Computed values

* Ti2NbHfO8 (space group No. 12): DFT-PBEsol atomic volume 11.2 Å3/atom
* ZnMnCdSe$_{3}$ (space group Imm2): PET-OMat-S (machine-learned potential) (remark: not the ground state) atomic volume 26.3 Å3/atom
* Sr2TiMoO6 (space group I4/m): vdW-DF2 net spin moment 0.00 μ_B/atom
* Fe$_{2}$PbOS$_{2}$ (space group Pmmn): SevenNet-0 (machine-learned potential) (remark: doubtful: it relaxed to a cell whose proportions differ from the given one's by over 8%) wavenumber of the lowest-lying optical phonon at the Brillouin zone centre (negative if imaginary) 11.46 cm⁻¹
* Ti2PdNiSi4 (space group Pm), at 4.5 GPa: DFT-PBEsol longest Si bond length in the first coordination shell 2.862 Å, relative volume change -2.768 %
* WMo4As3P2 (space group Cm): DFT-PBE theoretical band gap 0.00 eV
* MoVN$_{2}$ (space group P$\bar{6}$m2): DFT-PBEsol (remark: doubtful: it includes the strain energy of another functional's geometry) E$_{f}$ -1.05 eV atom⁻¹
* ordered Sn$_{0.5}$Ge$_{0.5}$O$_{2}$, ultrathin sheet: HSE06+D3(BJ) theoretical band gap 4.43 eV
* Zr$_{4}$HfCN$_{4}$ (space group R$\bar{3}$m), uniaxially strained by +4.5% along [0001]: DFT-PBE density of states within about 0.2 eV of the Fermi energy 0.281 states/eV per atom
* CdHgSeTe (space group P3m1): DFT-PBEsol bulk modulus 45 GPa
* silica (SiO$_{2}$) (space group C2/c), uniaxially strained by -1.6% along [001]: DFT-PBEsol atomic volume 14.8 Å3/atom; vs expt.: unstrained SiO2 (C2/c): volume = 17.22 Å³/atom (diffraction)
* tetragonal lead titanate, biaxially strained by -1% in the (110) plane: DFT-PBEsol static dielectric constant 86.0; vs expt.: unstrained PbTiO3 (perovskite, P4mm): static permittivity = 200 (approximate value)
* GaHg (space group P213): DFT-PBE E$_{f}$ 0.09 eV atom⁻¹
* cesium lead bromide (CsPbBr$_{3}$) (space group I4/mcm): PET-OMAD-S (machine-learned potential) atomic volume 39.1 Å3/atom; vs expt.: CsPbBr3 (Pnma): volume = 39.83 Å³/atom (diffraction)
* wurtzite indium arsenide: DFT-PBE density ρ 5.323 g/cc, average nearest-neighbour interatomic distance 2.676 Å, lattice parameter a 4.365 Å, unit cell dimension c 7.172 Å, average As-site bond length (4 nearest neighbors) 2.679 Å; vs expt.: a = 4.274 Å (wurtzite); InAs (F-43m): density = 5.68 g/cm³ (300 K)
* SnRu$_{3}$Nb$_{3}$GeSi$_{2}$ (space group Pm): DFT-PBEsol atomic volume 16.8 Å3/atom
* Mg4SiGe3N8 (space group P1): MACE-MPA-0 (machine-learned potential) (remark: without LO-TO splitting) top zone-centre optical mode 780 cm⁻¹
* gamma-CuTi (space group P4/nmm): DFT-PBE E$_{f}$ -0.14 eV atom⁻¹; vs expt.: formation enthalpy = -22.25 kJ/mol (calorimetry)
* Mo3InTe3 (space group P63/m), +2% uniaxial strain along [11-20]: DFT-PBE unit cell dimension c 4.600 Å, density ρ 6.971 g/cc, average nearest-neighbour interatomic distance 2.865 Å, smallest first-neighbour distance of molybdenum 2.653 Å, longest Mo bond length in the first coordination shell 2.889 Å, avg. transverse strain ε$_{T}$ -0.464 %; vs expt.: unstrained Mo3InTe3 (Tl2Mo6Se6 type, P63/m): a = 9.326, c = 4.59 Å (powder, X-ray diffraction)
* GaB$_{3}$N$_{2}$As$_{2}$ (space group Pmm2): PBE0@PBE theoretical band gap 1.57 eV
* LuTeF (space group R-3m): DFT-PBEsol bulk modulus 65 GPa
* Ta3SnS6 (space group P63/mcm), -1% biaxial strain in the (11-20) plane: SevenNet-0 (machine-learned potential) strain energy per atom 1.342 meV per atom, average in-plane normal stress (+ tensile, − compressive) -0.995 GPa
* TiCrAlC (space group P3m1), at 4 GPa: DFT-PBE density of states within about 0.4 eV of the Fermi energy 0.607 states/eV per atom
* NiCoSi$_{4}$ (space group C2/m): GFN1-xTB (tight binding) atomic volume 14.2 Å3/atom
* B$_{2}$NP (space group P$\bar{6}$m2): PBE0@PBE theoretical minimum direct band gap 1.388 eV
* GeSi$_{2}$ (space group Cm), biaxially strained by +0.75% in the (001) plane: Tersoff (force field) strain energy per atom 1.132 meV per atom, average in-plane normal stress (+ tensile, − compressive) 1.153 GPa
* Pd$_{3}$Co (space group P4/mmm), fixed CoNi$_{3}$ cell: DFT-PBEsol average nearest-neighbour interatomic distance 2.382 Å, average Pd-site bond length (10 nearest neighbors) 2.437 Å
* InB$_{3}$Sb$_{4}$ (space group R3m): DFT (LDA) wavenumber of the lowest-lying optical phonon at the Brillouin zone centre (negative if imaginary) 13.73 cm⁻¹
* anatase (titanium dioxide), biaxially strained by -1% in the (001) plane: PBEsol+D3(BJ) theoretical minimum direct band gap 2.522 eV; vs expt.: unstrained TiO2 (anatase, I41/amd): smallest direct gap = 3.98 eV (experiment quoted from earlier work)
* Ga$_{3}$InSe$_{2}$S$_{2}$ (space group P3m1): GW (G0W0@PBE) theoretical minimum direct band gap 1.853 eV
* Ga2SeS (space group P63mc), +0.75% biaxial strain in the (0001) plane: PBE+D3(BJ) theoretical minimum direct band gap 1.036 eV
* V3Fe3Co2 (space group P-4m2): PET-OMat-S (machine-learned potential) G$_{H}$ 80.15 GPa, aggregate Young's modulus Y (VRH) 211.2 GPa, elastic stiffness coefficient c$_{11}$ 316.2 GPa, elastic stiffness coefficient c$_{12}$ 107.3 GPa, elastic stiffness coefficient c$_{13}$ 153.7 GPa, elastic stiffness coefficient c$_{33}$ 275.5 GPa